Formula, Symmetry, Case, experiment, Theory, ΔHf [eV/atom]
Na4CdOF4, #123, -, -, r²SCAN, -2.60
chalcopyrite BeSiP2, -, -, -, LAK, -0.45
V2Sn, #139, -, -, r²SCAN, -0.01
Ga2RuO6, Pbcn, -, -, r²SCAN, -1.48
CrF3, #140, -, "CrF3 (R-3c): formation enthalpy -1147 kJ/mol (298.15 K, critical assessment of measured equilibria)", r2SCAN+U, -3.02
ZnGa2TiO6, P1, -, -, r²SCAN, -2.33
MnO, #136, -, "MnO (Fm-3m): formation enthalpy -385.2 kJ/mol, or -1.996 eV/atom (powder, tabulated thermochemical value)", HSE06, -1.90
Ba2CaY2C3, P-1, -, -, r²SCAN, -0.24
CuZrO3, P-1, -, -, r²SCAN, -2.52
ReN2, #14, -, -, GGA-PBEsol, -0.06
VAsO4, #109, -, -, r2SCAN+U, -1.90
Nb6Mn6Ge4BSb, #189, -, -, r²SCAN, -0.39
Au4ZrO4, #166, -, -, r²SCAN, -0.93
Ta2RhZn, #129, NM calculation, -, r²SCAN, -0.36
CaAl5P3, #11, -, -, r²SCAN, -0.60
Ru2P2Se, P21/c, -, -, r2SCAN+rVV10, -0.56
Ca3Sc, #57, -, -, r²SCAN, 0.02
MoCoPt2, #139, -, -, r²SCAN, -0.19
CuGa2Si2N5, #4, -, -, r²SCAN, -0.78
PtHfTeSe6, #1, -, -, r2SCAN+rVV10, -0.65
NaFeGeO4, #62, -, -, r²SCAN, -1.79
B21C2, #12, -, -, r²SCAN, -0.07
PdGaF7, Imma, -, -, r2SCAN+rVV10, -2.02
SrTiNb2N5, P4/nbm, -, -, r²SCAN, -1.25
BaGe2P2, #105, -, -, r²SCAN, -0.63
Y4B3, #164, -, -, r²SCAN, -0.34
Cs8Ga7TcO16(OH)4, #1, -, -, r2SCAN+rVV10, -1.88
Pd2Al3O7, #143, -, -, r²SCAN, -2.19
Zn3O2Te, #9, -, -, r2SCAN+rVV10, -1.08
Co2Al2Si, #60, NM calculation, -, r²SCAN, -0.31
Ni3GeS5, #2, -, -, r2SCAN+rVV10, -0.46
Co6GeSi, P4/mmm, -, -, r²SCAN, -0.13